First-principles data

When As2 Co1 Ir1 Sr1 (space group P3_221) is calculated with GGA-PBE, the volume is 19.5 A^3/atom. When Al1 N1 O4 (space group P2_1) is calculated with GGA-PBEsol, the volume is 11.1 A^3/atom. In the lab, unstrained ZnS (10-layer polytype, P63mc) shows a volume of 19.76 Å³/atom (diffraction). When 10H-zinc sulfide (-1.6% isotropic strain within the (0001) plane) is calculated with MACE-MPA-0 (machine-learned potential), the volume is 19.8 A^3/atom. When In1 O3 Sc1 (space group R-3) (+0.5% isotropic strain within the (0001) plane) is calculated with GGA-PBEsol, the volume is 13.1 A^3/atom. We ran GGA-PBEsol on Ge2 Hf1 O8 Zr1 (space group P2) and found that its volume is 10.7 A^3/atom. As measured, TaGa3 (I4/mmm) at ambient pressure has a volume of 16.05 Å³/atom (diffraction). We ran GGA-PBEsol on TaGa3 (space group I4/mmm) (at 3 GPa) and found that its volume is 15.2 A^3/atom. We ran GFN1-xTB (tight binding) on As1 Ga2 P1 (space group Pmn2_1) (-1% isotropic strain within the (001) plane) and found that its volume is 23.0 A^3/atom. We ran optB88-vdW on Cl1 I1 Tl2 (space group Amm2) (-0.8% isotropic strain within the (001) plane) and found that its volume is 36.2 A^3/atom. In experiments on Au (Fm-3m), the volume is 16.88 Å³/atom (293 K, diffraction). When Au (gold) is calculated with EAM (force field), the volume is 17.0 A^3/atom. We ran GGA-PBEsol on Ag1 Au1 Cu2 La4 Se8 (space group P2) (-1.5% strain applied along the [010] axis) and found that its volume is 23.3 A^3/atom. When Si1 Sn7 (space group P3m1) (-0.75% isotropic strain within the (0001) plane) is calculated with DFT-LDA, the volume is 30.7 A^3/atom. We ran SevenNet-l3i5 (machine-learned potential) on Al4 Ga1 In1 N6 (space group Cm) (-2.25% strain applied along the [010] axis) and found that its volume is 11.5 A^3/atom. When HfTiO4 (hafnium titanate) (space group P-42_1m) (-1.2% isotropic strain within the (001) plane) is calculated with GGA-PBEsol, the volume is 11.2 A^3/atom. When Al2 Fe3 O6 (space group Pnnm) is calculated with PBE+U, the volume is 11.9 A^3/atom. As measured, Ta (P-421m) has a volume of 18.44 Å³/atom (295 K, diffraction). We ran r2SCAN meta-GGA on ω-tantalum and found that its volume is 18.5 A^3/atom. When Mo2 Nb1 S8 Ta1 (space group P-6m2) (under an applied pressure of 1 GPa) is calculated with GFN1-xTB (tight binding), the volume is 16.9 A^3/atom. In experiments on unstrained PtSn (P63/mmc), the volume is 19.81 Å³/atom (diffraction). We ran MACE-MPA-0 (machine-learned potential) on NiAs-type PtSn (space group P6_3/mmc) (-3% strain applied along the [11-20] axis) and found that its volume is 20.8 A^3/atom. When Lu (P63/mmc) at ambient pressure is measured, the volume is 29.50 Å³/atom (diffraction). When hexagonal close-packed lutetium (under an applied pressure of 4 GPa) is calculated with GGA-PBEsol, the volume is 25.7 A^3/atom. When Mg1 O2 Zn1 (space group R-3m) (-1.5% isotropic strain within the (0001) plane) is calculated with GGA-PBE, the volume is 9.7 A^3/atom. In experiments on YP (Fm-3m), the volume is 22.57 Å³/atom (diffraction). We ran GGA-PBE on rock-salt YP (space group Fm-3m) and found that its volume is 22.8 A^3/atom. We ran GGA-PBEsol on Co1 Ir1 Mn2 (space group C2/m) (+3% isotropic strain within the (001) plane) (remark: not the ground state) and found that its volume is 11.7 A^3/atom. As measured, In (I4/mmm) has a volume of 26.02 Å³/atom (diffraction). When face-centered tetragonal indium is calculated with GGA-PBE, the volume is 27.5 A^3/atom. In experiments on Sb2O3 (Fd-3m), the volume is 17.17 Å³/atom (diffraction). When Sb2O3 (antimony trioxide) (space group P4_2/mcm) is calculated with GGA-PBE, the volume is 15.8 A^3/atom. When Al1 B2 Ga3 N6 (space group Cm) is calculated with r²SCAN+D3(BJ), the volume is 12.7 A^3/atom. We ran GGA-PBEsol on CaSnHfTiO6 (space group F-43m) and found that its volume is 12.6 A^3/atom. We ran rigid-ion Morse (force field) on Ge1 O8 Si1 Zr2 (space group I-4) (-3% isotropic strain within the (001) plane) and found that its volume is 9.9 A^3/atom. We ran PET-OMat-S (machine-learned potential) on Cu1 O2 Zn1 (space group R-3m) (under an applied pressure of 12 GPa) and found that its volume is 9.3 A^3/atom. When Hf1 O8 Si2 Zr1 (space group I-4m2) is calculated with GGA-PBE, the volume is 11.1 A^3/atom. We ran GFN1-xTB (tight binding) on C1 Ge3 Si4 (space group Amm2) and found that its volume is 19.7 A^3/atom. We ran DFT-LDA on Al1 Ga3 O6 (space group Cm) (+3% isotropic strain within the (001) plane) and found that its volume is 10.4 A^3/atom. We ran PET-OMat-S (machine-learned potential) on Ga3Al3N4As2 (space group Pmm2) and found that its volume is 14.5 A^3/atom. When Nb2CO (space group R-3m) (-1% uniaxial strain along [1-100]) is calculated with SevenNet-l3i5 (machine-learned potential), the volume is 11.6 A^3/atom.